Simulation summary

LAK predicts that inverse spinel Fe₃O₄ (remark: without LO-TO splitting) has a maximum zone-center phonon frequency (no LO-TO splitting) of 657 1/cm. In the lab, it shows a highest zone-centre phonon of 670 cm⁻¹ (cubic spinel (above Verwey transition), single crystal, 150 K, polarized Raman scattering).

PET-OMAD, harmonic, on a structure that the potential relaxed and DFT didn't predicts that rock-salt AgBr [Fm-3m] (remark: without LO-TO splitting) has a maximum zone-center phonon frequency (no LO-TO splitting) of 90 1/cm. As measured, it has a highest zone-centre phonon of 79 cm⁻¹ (290 K, far-infrared reflection).